DFT results

* Cd2SSe in P3m1: PET-MAD-S 1.6 (machine-learned potential) ΔEf -0.79 eV per atom
* Pt2AgCu5 intermetallic in I4/mmm: vdW-DF-cx (remark: doubtful: it includes the strain energy of another functional's geometry) ΔEf -0.07 eV per atom
* Ti4Ag intermetallic in I4/mmm: PBEsol ΔEf -0.02 eV per atom
* Sr2Cu2Al in Immm: MACE-MPA-0 (machine-learned potential) ΔEf -0.16 eV per atom
* MnTe2 in P-3m1: BEEF-vdW ΔEf -0.24 eV per atom; vs measured: MnTe2 (Pa-3): formation enthalpy -0.431 eV per atom (at 298 K, from electromotive forces at 300–450 K)
* SnPt2S2Te4 in C2/m: LDA (remark: doubtful: it includes the strain energy of another functional's geometry) ΔEf -0.40 eV per atom
* Na3TaS2Se2 in Fmm2: PBEsol ΔEf -1.03 eV per atom
* HfSi6C2Ge5 in R3m: N12 ΔEf 0.21 eV per atom
* magnesium platinum phosphide (MgPt5P) in P4/mmm: PBEsol ΔEf -0.61 eV per atom
* HfPb2 intermetallic in P4/nmm: HSE06 ΔEf 0.19 eV per atom
* magnesium mercury oxide (Mg6HgO7) in R-3m: PBEsol ΔEf -2.42 eV per atom
* ordered Cd0.25Hg0.25Zn0.5Te in P-4m2: r2SCAN+D4 (remark: doubtful: it includes the strain energy of another functional's geometry) ΔEf -0.44 eV per atom